According to r2SCAN+D3(BJ), elemental bismuth (Bi) [Pmma, no. 51] (starting from the Pmma phase) has a mean carrier speed at the Fermi energy of 16.01 10⁵ m/s.
At the RPBE+D3 level, Ce2TeS [P4/mmm] shows a mean carrier speed at the Fermi energy of 0.992 10⁵ m/s and a highest spin magnetic moment among all atomic sites of 0.748 Bohr magnetons.
At the LDA level, GeP2Yb [P3m1, no. 156] (at p = 2 GPa) shows a mean carrier speed at the Fermi energy of 1.512 10⁵ m/s.
At the r2SCAN level, α-cobalt metal [P6_3/mmc, no. 194] (remark: doubtful) shows a mean carrier speed at the Fermi energy of 3.775 10⁵ m/s.
According to r2SCAN, B3 hafnium mononitride (remark: doubtful) has a mean carrier speed at the Fermi energy of 7.712 10⁵ m/s.
At the PBEsol level, L11 CuNi [R-3m, no. 166] shows a mean carrier speed at the Fermi energy of 3.557 10⁵ m/s, a highest spin magnetic moment among all atomic sites of 0.227 Bohr magnetons and a structural energy difference relative to the P4/mmm form of -37.67 meV/atom.
At the SCAN level, thallium gallium ditelluride (TlGaTe2) [R-3m, no. 166] (remark: doubtful) shows a mean carrier speed at the Fermi energy of 6.745 10⁵ m/s.
According to PBEsol, CaMgSn2 [P4/mmm, no. 123] (constrained to the CaZnSn2 lattice) (remark: doubtful) has a mean carrier speed at the Fermi energy of 6.805 10⁵ m/s.
At the PW91 level, MoN2Ti [P-3m1, no. 164] shows a mean carrier speed at the Fermi energy of 3.672 10⁵ m/s.
At the LDA (VWN) level, CrPtTi2 [Fm-3m, no. 225] (constrained to the Ti2MoPt lattice) shows a mean carrier speed at the Fermi energy of 2.693 10⁵ m/s and a highest spin magnetic moment among all atomic sites of 0.000 Bohr magnetons.
According to LDA (VWN), hcp elemental silver (-3% (0001) biaxial strain, out-of-plane dimension fixed) has a mean carrier speed at the Fermi energy of 13.14 10⁵ m/s.
At the rSCAN level, AuBSe2 [P3m1] (-4.5% biaxial strain in the (0001) plane) (remark: doubtful) shows a mean carrier speed at the Fermi energy of 10.65 10⁵ m/s.
At the PBE level, HfMnOsV [F-43m, no. 216] shows a mean carrier speed at the Fermi energy of 3.747 10⁵ m/s.
According to PBE, Mo2Ti [P-3m1, no. 164] (remark: doubtful) has a mean carrier speed at the Fermi energy of 3.745 10⁵ m/s.
According to PBEsol, Heusler Co2SnTi [Fm-3m, no. 225] has a mean carrier speed at the Fermi energy of 2.643 10⁵ m/s and a highest spin magnetic moment among all atomic sites of 0.971 Bohr magnetons. Measurements on it find an ordered moment of 1.03 μB (for Co, Moment per Co).
According to PBEsol, L12 FeNi3 [Pm-3m] (+1% uniaxial strain along [001]) (remark: doubtful) has a mean carrier speed at the Fermi energy of 3.257 10⁵ m/s.
According to LDA, AlInNSb [R3m, no. 160] (+1% isotropic strain within the (0001) plane) (remark: doubtful) has a mean carrier speed at the Fermi energy of 3.984 10⁵ m/s and a strain energy of 1.344 meV/atom.
According to PBEsol, Co2FeSi [Fm-3m, no. 225] (+1% isotropic strain within the (001) plane) has a mean carrier speed at the Fermi energy of 2.632 10⁵ m/s, a highest spin magnetic moment among all atomic sites of 2.676 Bohr magnetons, a strain energy of 1.365 meV/atom and an average in-plane stress (tensile positive) of 2.242 GPa. Experiment gives unstrained Co2FeSi (L2_1 full Heusler, Fm-3m) an ordered moment of 2.6 μB (for Fe, 300 K, XMCD at L2).
According to rSCAN, AuBiCuSn [P3m1, no. 156] (remark: doubtful) has a mean carrier speed at the Fermi energy of 8.435 10⁵ m/s.
At the LDA level, AsBrSn2 [Amm2, no. 38] (-1.5% uniaxial deformation along [100]) shows a mean carrier speed at the Fermi energy of 4.614 10⁵ m/s, a strain energy of 0.978 meV/atom and an applied uniaxial stress (σ > 0 for tension) of -0.618 GPa.
At the PBEsol level, BaGd [Pm-3m, no. 221] shows a mean carrier speed at the Fermi energy of 1.760 10⁵ m/s and a highest spin magnetic moment among all atomic sites of 7.119 Bohr magnetons.
At the r2SCAN level, niobium mononitride (NbN) [Fm-3m, no. 225] shows a mean carrier speed at the Fermi energy of 8.990 10⁵ m/s.
According to LAK, lithium monoarsenide (LiAs) [P4/mmm, no. 123] (remark: doubtful) has a mean carrier speed at the Fermi energy of 13.86 10⁵ m/s.
According to RPBE, CuGa2 [P4/mmm, no. 123] (remark: doubtful) has a mean carrier speed at the Fermi energy of 10.61 10⁵ m/s.